DFT results

Task: estimate the HSE06 hybrid DFT result for a neutral hafnium monovacancy (VHf) (next to 2 Ga, 2 Hf and 10 Zn) in Hf2Zn3Ga in Pmm2, no. 25 (supercell size: 36 atoms).
Answer: near-Fermi-level density of states (DOS, window half-width ≈ 0.4 eV) 0.355 states/eV per atom

Task: estimate the HSE06 hybrid DFT result for K2PbO3 in Cmc21.
Answer: a 10.68 Å, lattice parameter b 7.022 Å and lattice constant c 5.984 Å
As measured, it has a = 10.64, b = 7.09, c = 5.98 Å (on the paper's own axes).

Q: What does DFT-LDA give for Fe substituting for V in VPd3 in Pm-3m (1 in 8)?
A: The near-Fermi-level density of states (DOS, window half-width ≈ 0.4 eV) is 1.049 states/eV per atom, the spin polarization near EF is 51.28 % and the maximum local spin moment is 3.333 μ_B.

Task: estimate the MACE-MPA-0+D3(BJ) (machine-learned potential) result for RbK2OsO4 in I-4m2, no. 119.
Answer: elastic constant C44 15.08 GPa, Poisson's ratio νH in the Hill approximation 0.302, polycrystalline longitudinal elastic wave velocity vl 3.812 km s⁻¹, polycrystalline transverse sound velocity 2.031 km s⁻¹ and θD from the mean sound velocity 257.2 K

Q: What does DFT-LDA give for Ca6SeTe2S3 in C2 (remark: doubtful: it includes the strain energy of another functional's geometry)?
A: The mixing energy relative to Ca6SeTe5 and Ca6SeS5 in the C2/m structure is 46.44 meV per atom.

Q: What does DFT (PBEsol) give for KBiSe2 in R3m, no. 160?
A: The V/N is 29.9 Å^3/atom.
Experiment gives KBiSe2 (R-3m) a volume of 30.22 Å³/atom (298 K, diffraction).

Task: estimate the HISS result for the (001) surface of BaTiO3 in P21/m (12.6 Å film).
Answer: calculated direct band gap 6.024 eV
Experiment gives bulk BaTiO3 (tetragonal, P4mm) a smallest direct gap of 3.13 eV (single crystal, 298 K, from k^2 extrapolation, optical absorption edge).

Task: estimate the r2SCAN meta-GGA result for U2IrC2 in I4/mmm, no. 139.
Answer: near-Fermi-level density of states (DOS, window half-width ≈ 0.4 eV) 0.915 states/eV per atom, spin polarization near EF 69.50 % and maximum local spin moment 1.150 μ_B